Calculated properties

| Formula | Symmetry | Case | Functional | Remark | Result | experiment |
|---|---|---|---|---|---|---|
| Mg3VRh4 | P4/mmm | neutral V vacancy, 32-atom cell, from the pure elements | N12 | doubtful: it includes the strain energy of another functional's geometry | formation energy 2.27 eV | - |
| intermetallic Fe3Co2(001) slab | I4/mmm | 7.0 Å thick film | PBEsol | - | mean distance to the nearest neighbour 2.400 Å; distance between the film's outermost nuclei 5.530 Å; shortest distance between two atoms 2.392 Å | - |
| double perovskite Sr2InSbO6 | - | Cl_{O} center (site 3 of 3), 1 in every 24 substituted | r2SCAN | - | substitution energy 3.70 eV | - |
| Cs2TaSI5 | I4mm | - | GW (G0W0@r2SCAN) | - | calculated widest gap near the Fermi level 2.581 eV; calculated gap between filled and empty levels 2.581 eV | - |
| ordered Ge3.5Si2.5C | R3m | neutral C_{i} center, supercell of 42 atoms | r2SCAN | - | density of states within about 0.4 eV of the Fermi level 0.153 states/eV per atom | - |
| lead cadmium sulfide Pb2CdS3 | Immm | (001) slab, 12.1 Å thick film | r2SCAN | - | ionization energy 4.74 eV | - |
| intermetallic IrRhNiAl3 | P3m1 | Zn_{Al} center (next to 3 Ir, 2 Ni and 3 Rh), 1 in every 18 substituted | PET-OMat-S (machine-learned potential) | - | substitution energy 0.96 eV | - |
| CuC2NH2Br | P-1 | sheet, 2 layers | revTPSS | - | electron affinity 3.47 eV | - |
| intermetallic NiAgCu2Al6 | Cm | - | HSE03 | - | density of states within about 0.4 eV of the Fermi level 0.214 states/eV per atom | - |
| Cu3ScAl2SiSe8 | P-4 | - | r2SCAN | - | energy of mixing from Cu3Sc3SiSe8 and Cu3Al3SiSe8 in the P-4 structure 5.950 meV/atom | - |
| ScHfSn | - | (100) film, about 8 Å thick ({110} on the underlying tetragonal axes), with Lu for the outermost Sc | HSE12 | - | work function 4.00 eV | - |
| intermetallic Ti4TaW13 | P3m1 | short dopant–dopant distance | HSE06 | doubtful: it includes the strain energy of another functional's geometry | interaction energy of the pair (negative for attraction) 0.212 eV | - |
| intermetallic Fe4Co3 | R-3m | - | PBEsol | - | density of states within about 0.2 eV of the Fermi level 0.645 states/eV per atom; spin polarisation near the Fermi level -51.89 %; largest spin moment on one atom 2.719 μB | - |
| ordered Ba0.5Sr0.5Al(100) slab | Cmcm | 9.0 Å thick film | PBEsol | - | calculated band gap 0.00 eV | - |
| CdI2-type hafnium ditelluride | - | - | LDA | - | density of states within about 0.4 eV of the Fermi level 0.271 states/eV per atom | - |
| YCoAl2 | - | (001) film, about 14 Å thick | HISS | - | work function 3.99 eV | - |
| Sc2S3 (scandium(III) sulfide) | Fddd | Ta_{Sc} center (site 2 of 2), 12.5% Ta-doped | HSE06 | - | calculated widest gap near the Fermi level 1.121 eV; calculated gap between filled and empty levels 0.000 eV | undoped Sc2S3 (Fddd): band gap 2.53 eV (powder, diffuse reflection spectroscopy) |
| intermetallic Nb2Rh(100) slab | I4/mcm | 9.3 Å thick film | r2SCAN+SOC | - | work function 3.84 eV | - |
| tantalum niobium tungsten carbide TaNbW2C3 | R3m | B_{C} center (site 3 of 3), 1 in every 12 substituted | HSE06 | - | substitution energy -0.38 eV | - |
| Fe7Ir | I4/mmm | (100) surface, 6.0 Å film | PBEsol | - | surface energy 2.83 J/m2 | - |
| SnGe4S4Te(11-20) slab | R3m | 5.8 Å thick film | r2SCAN | doubtful: it includes the strain energy of another functional's geometry | surface energy 0.25 J/m2 | - |
| Cs3SO4F | P-43m | neutral O_{i} center, supercell of 36 atoms | DSH | doubtful: the run may have ended in a false, metastable or unconverged electronic or spin state | calculated widest gap near the Fermi level 4.428 eV; calculated gap between filled and empty levels 0.000 eV | - |
| W3VS5Se3 | Pm | neutral Vac_{W} center (site 3 of 3), supercell of 24 atoms | rVV10 | - | density of states within about 0.4 eV of the Fermi level 0.444 states/eV per atom | - |
| copper mercury gallium selenide CuHg2GaSe4 | I-4 | Ni_{Ga} center, 1 in every 5 substituted | HSE06 | - | calculated widest gap near the Fermi level 0.299 eV; calculated gap between filled and empty levels 0.299 eV; net spin moment of the cell 3 μB; largest spin moment on one atom 1.525 μB | - |
| C15 YbFe2 | Fd-3m | neutral H_{i} center, supercell of 24 atoms | PBEsol | doubtful | density of states within about 0.4 eV of the Fermi level 3.498 states/eV per atom | - |
| Mo2SSe2Te | - | Sb_{Se} center (site 2 of 2) in a sheet, 1 in every 12 substituted | PBEsol | doubtful | work function 4.65 eV | - |
| PbS (lead(II) sulfide) | P6_3/mmc | (11-20) slab, 4.1 Å thick film | HSEsol | - | calculated band gap 2.04 eV | bulk PbS (NaCl type, Fm-3m): band gap 0.42 eV |
| MoPt3Cu2 | P4/mmm | (101) surface, 5.3 Å film | PBEsol | - | density of states within about 0.2 eV of the Fermi level 0.786 states/eV per atom | - |
| scandium indium sulfide Sc6InS4 | P2_1/m | neutral V_{Sc} center (6-fold site), supercell of 44 atoms | HISS | - | density of states within about 0.4 eV of the Fermi level 0.382 states/eV per atom | - |
| magnesium cadmium zinc oxide MgCdZn2O4 | I-4m2 | Ga_{Cd} center, 1 in every 5 substituted | r2SCAN | - | lattice constant a 4.386 Å; lattice constant c 8.706 Å; mean distance from the doped site to its 6 nearest neighbours 2.023 Å; change in volume per atom -1.282 % | - |
| Hf2SSe3 | P2/m | - | PET-OMat-S+D3(BJ) (machine-learned potential) | - | bulk modulus 38 GPa | - |
| scandium nickel boride Sc3Ni7B2 | C2/m | - | HSE06 | - | density of states within about 0.4 eV of the Fermi level 0.400 states/eV per atom | - |